Within HSE06, VTa2NbO8 in Pmmm is found to have a computed band-gap energy of 0.00 eV. Fe3Co5B4 in Amm2 (+1% uniaxial strain along [010]) was studied in GGA-PBE, where its computed band-gap energy equals 0.00 eV. Within vdW-DF2, Sr2InVS6 in Pmm2 is found to have a computed band-gap energy of 0.00 eV. Experimentally, unstrained In2S3 (β, I41/amd) has a band gap of 2.0 eV (direct). Within HSE06@PBE, In2S3 in P6_1 (on the lattice of In2Se3) is found to have a computed band-gap energy of 2.56 eV. GaAl3B2As6 in Cm (-1.5% biaxial strain in the (001) plane) was studied in GGA-PBE, where its computed band-gap energy equals 0.38 eV. RuTiSi4 in R-3m was studied in GGA-PBE, where its computed band-gap energy equals 0.00 eV. Within HSE06@PBE, ordered AlSe0.5S0.5 in Pmn2_1 (-0.5% uniaxial strain along [001]) is found to have a computed band-gap energy of 2.42 eV. MoSeTe in P-6m2 was studied in GW (G₀W₀@LDA) (remark: doubtful), where its computed band-gap energy equals 0.85 eV. Within LDA (VWN), ordered In0.5Ga0.5Se in R3m (remark: doubtful: the gap is so narrow that the bands may be crossed or inverted) is found to have a computed band-gap energy of 0.13 eV. In experiments on MgTa2O6 (P42/mnm), the optical gap is 4.28 eV (at an unstated temperature, from the absorption edge in transmission, on a single crystal). MgTa2O6 in P42/mnm (at 8 GPa) was studied in HSE06@PBE, where its computed band-gap energy equals 4.91 eV. Experimentally, Mg0.25Zn0.75O (alloy, wurtzite, P63mc) has a band gap of 3.8 eV (film, 300 K, optical absorption). Within HSE06@PBE, ordered Mg0.25Zn0.75O in Pm (Pm order with 38% unlike pairs) is found to have a computed band-gap energy of 3.16 eV. Within GGA-PBEsol, FeCoCu in P3m1 (on the lattice of FeCoPt) is found to have a computed band-gap energy of 0.00 eV. Within PBE0@PBE, Zn3SSe2 in I-4m2 is found to have a computed band-gap energy of 3.34 eV. Within LDA, WReS2Se2 in P-6m2 (+1.6% biaxial strain in the (11-20) plane) is found to have a computed band-gap energy of 0.00 eV. Li2SiO3 in Cmc2_1 (-3.6% biaxial strain in the (001) plane) was studied in PBE0@PBE, where its computed band-gap energy equals 8.27 eV. GaAlBAs3 in C2221 was studied in HSE06@PBE, where its computed band-gap energy equals 1.71 eV. Within GGA-PBE, NbAsP in Cm is found to have a computed band-gap energy of 0.00 eV. AuCuSn2 in P3m1 (-3.6% biaxial strain in the (0001) plane, other dimensions held) was studied in optB88-vdW, where its computed band-gap energy equals 0.00 eV. Na2TaNbO6 in Fm-3m was studied in PBE0@PBE, where its computed band-gap energy equals 4.47 eV. TaMoNbWN4 in Pmm2 (+4.5% shear strain between [100] and [010]) was studied in r²SCAN, where its computed band-gap energy equals 0.00 eV. When unstrained ZrO2 (cubic, Fm-3m) is measured, the band gap is 5.7 eV. ZrO2 in Fm-3m (on the lattice of CeO2) was studied in HSE06, where its computed band-gap energy equals 4.40 eV. Within GGA-PBEsol, ordered Ta0.6Nb0.4C in R-3m is found to have a computed band-gap energy of 0.00 eV. VMn in Pm-3m was studied in SCAN, where its computed band-gap energy equals 0.00 eV. In the lab, unstrained CsAu (Pm-3m) shows a band gap of 2.5 eV. CsCl-type CsAu (+2% uniaxial strain along [110]) was studied in r²SCAN, where its computed band-gap energy equals 1.51 eV.